As measured, bulk Sb2SeTe2 (alloy, R-3m) has a band gap of 0.42 eV (98 K, FTIR). According to hybrid DFT (HSE06), a free-standing 2D crystal of Sb2SeTe2 [R3m] (2 layers) has a calculated smallest direct gap of 0.593 eV.

In experiments on bulk MgTe (β, wurtzite, P63mc), the band gap is 3.49 eV (direct). According to PBE+D3(BJ), the wurtzite MgTe(10-10) surface (16.0 Å film) has a calculated smallest direct gap of 2.402 eV.

At the PBE+D3(BJ) level, a free-standing 2D crystal of WSeTe [R3m] (3 layers) shows a calculated smallest direct gap of 0.512 eV.

As measured, bulk SnS2 (CdI2 type, P-3m1) has a smallest direct gap of 2.88 eV (single crystal, forbidden direct transitions, optical absorption). At the PBE0@PBE level, a free-standing 2D crystal of 2H-SnS2 [P-3m1] (1 layer) shows a calculated smallest direct gap of 3.260 eV.

According to HSE06@PBE, the (010) surface of GeSiO4 [P21/c] (8.7 Å film) has a calculated smallest direct gap of 4.597 eV.

At the r²SCAN0+D4 level, ordered In0.4Ga0.2Al0.4P [R3m] shows a calculated smallest direct gap of 2.713 eV.

According to PBE+D3(BJ), a free-standing 2D crystal of Pd3P2S8 [P-3m1] (2 layers) has a calculated smallest direct gap of 1.701 eV.

According to PBE+D3, HgZnSeTe [P3m1] (remark: doubtful: the gap is so narrow that the bands may be crossed or inverted) has a calculated smallest direct gap of 0.084 eV.

According to DFT (r2SCAN), the HfSi4C5(100) surface [I-4] (10.6 Å film) (remark: doubtful: the gap is so narrow that the bands may be crossed or inverted) has a calculated smallest direct gap of 0.317 eV.

According to HSEsol, Cu2InAlO4 [P-3m1] has a calculated smallest direct gap of 3.099 eV.

At the HSE06@PBE level, Li3Ga2AlO6 [C2/m] shows a calculated smallest direct gap of 6.475 eV.

At the hybrid DFT (HSE06) level, the KYS2(11-20) surface [R-3m] (6.1 Å film) shows a calculated smallest direct gap of 2.849 eV.

According to GLLB-SC, ordered Zr0.5Ti0.5NI [Pmm2] has a calculated smallest direct gap of 1.229 eV.

In the lab, bulk CdCl2 (R-3m) shows a band gap of 6.4 eV (single crystal, near-normal-incidence reflectance). At the PBE+D3(BJ) level, a free-standing 2D crystal of CdCl2 [R-3m] (4 layers) shows a calculated smallest direct gap of 3.624 eV.

At the DFT (LDA) level, the ordered Si0.5Ge0.25Sn0.25(11-20) surface [R3m] (8.2 Å film, hydrogen-capped) shows a calculated smallest direct gap of 1.114 eV.

At the hybrid DFT (HSE06) level, a sheet of BiSbSeTe2 [R3m] (3 layers) shows a calculated smallest direct gap of 0.296 eV.

According to DFT (PBEsol), the Ba2CaF6(11-20) surface [P-3m1] (6.3 Å film) has a calculated smallest direct gap of 5.438 eV.

In experiments on bulk Sb2Se3 (orthorhombic, Pnma), the smallest direct gap is 1.17 eV (298 K). At the HSE06@PBE level, a free-standing 2D crystal of Sb2Se3 [Pnma] (1 layer) shows a calculated smallest direct gap of 1.382 eV.

At the PBE+D3 level, the In3AsSb2(010) surface [Imm2] (20.7 Å film) (remark: doubtful: the gap is so narrow that the bands may be crossed or inverted) shows a calculated smallest direct gap of 0.082 eV.

According to hybrid DFT (HSE06), rucklidgeite (PbBi2Te4) has a calculated smallest direct gap of 0.973 eV.

Measurements on HInO2 (Pmn21) find an optical gap of 3.7 eV (at an unstated temperature, by diffuse reflectance, on a powder). At the HSE06@PBE level, the HInO2(100) surface [Pmn2_1] (16.7 Å film) shows a calculated smallest direct gap of 3.128 eV.

In the lab, bulk SiO2 (P42/mnm) shows an optical gap of 8.75 eV (single crystal, 290 K, optical absorption threshold). At the HSE06@PBE level, the α-quartz SiO2(0001) surface (5.5 Å film) shows a calculated smallest direct gap of 5.392 eV.

Measurements on bulk PbF2 (CaF2 type, Fm-3m) find a band gap of 5.0 eV (approximate). At the DFT (LDA) level, the orthorhombic PbF2(001) surface (7.6 Å film) shows a calculated smallest direct gap of 4.543 eV.

Measurements on bulk SnS (orthorhombic layered, Pnma) find a smallest direct gap of 1.33 eV (single crystal, 300 K, spectroscopic ellipsometry). According to hybrid DFT (HSE06), a sheet of alpha-SnS [Pnma] (2 layers) has a calculated smallest direct gap of 1.990 eV.

According to HSE06@PBE, B2O3 [R-3c] has a calculated smallest direct gap of 6.901 eV.

In the lab, bulk InN (P63mc) shows a band gap of 0.7 eV (photoluminescence). At the r²SCAN+rVV10 level, the (10-10) surface of wurtzite InN [P63mc] (6.1 Å film) shows a calculated smallest direct gap of 0.760 eV.

Experiment gives W0.5Mo0.5SSe (alloy, P63/mmc) an optical gap of 1.74 eV (nanostructure, UV-Vis absorbance). At the HSE06@PBE level, a free-standing 2D crystal of ordered W0.5Mo0.5SSe [Cm] (3 layers) shows a calculated smallest direct gap of 1.960 eV.

According to HSEsol, the WTeO6(10-10) surface [R-3] (7.3 Å film) has a calculated smallest direct gap of 2.437 eV.

In experiments on In0.5Al0.5N (alloy, wurtzite, P63mc), the optical gap is 2.56 eV (film, sputtered on sapphire, degenerate n-type 10^20-10^21 cm-3, Burstein-Moss shifted). According to PBE0@PBE, ordered In0.5Al0.5N [P3m1] has a calculated smallest direct gap of 2.542 eV.

According to HSE06@PBE, the Sn2ZnO3(100) surface [C2/m] (8.9 Å film) has a calculated smallest direct gap of 2.934 eV.

Experimentally, Bi2Se3 (tetradymite-type layered, R-3m) has an optical gap of 0.63 eV (few layers, film, 3 layers, optical absorption). At the HSE06@PBE level, a sheet of rhombohedral Bi2Se3 [R-3m] (2 layers) shows a calculated smallest direct gap of 0.865 eV.

According to HSE06@PBE, SrMgSe2 [P4/mmm] has a calculated smallest direct gap of 1.760 eV.